First-principles data

Calculations on PtGa (P213) (elements: metals) with r²SCAN yield a ΔE for the lowest-energy site swap of two unlike atoms of 2.32 eV. With r²SCAN, we obtain for rhombohedral lanthanum oxyfluoride an atomic volume of 15.9 Å^3/atom. As measured, it has a volume of 15.96 Å³/atom (diffraction).